Simulation summary

| crystal | space group | case | experimental value | method | volume per atom [Å³/atom] |
|---|---|---|---|---|---|
| tetragonal SnHfSc$_2$C | P4/mmm | - | - | LDA | 17.4 |
| tetragonal ZnAg$_2$ | I4/mmm | under biaxial strain of -1.2% in the (100) plane | - | HSE06 | 16.5 |
| CaGe2O5 | P-1 | -2% biaxial strain in the (100) plane | unstrained CaGe2O5 (P-1): volume = 11.35 Å³/atom (diffraction) | PBEsol | 11.1 |
| trigonal AlScN$_2$ | P3m1 | under 5 GPa | - | r2SCAN | 12.1 |
| L12 Rh$_3$Nb | - | under biaxial strain of -3% in the (111) plane | unstrained Rh3Nb (Pm-3m): volume = 14.34 Å³/atom (diffraction) | MS0 | 13.7 |
| Ga4B2As3Sb3 | P3m1 | - | - | PBEsol+D3(BJ) | 21.8 |
| WC-type ZrTe | - | -1.5% strain applied along the [11$\bar{2}$0] axis | unstrained ZrTe (P-6m2): volume = 23.63 Å³/atom (diffraction) | LAK | 25.0 |
| trigonal Sn$_7$Ge$_3$PbSi | P3m1 | under 4.5 GPa | - | vdW-DF3-opt2 | 29.0 |